Calculations on Te_{S} in gallium monosulfide (GaS) [R-3m] (1 in 26) with LDA yield a calculated largest spacing between adjacent energy levels near the Fermi level of 1.342 eV and a calculated HOMO-LUMO energy gap ΔE_HL of 1.342 eV. As measured, GaS (3-layer polytype, R-3m) has a band gap of 2.55 eV (film, room-temperature photoluminescence).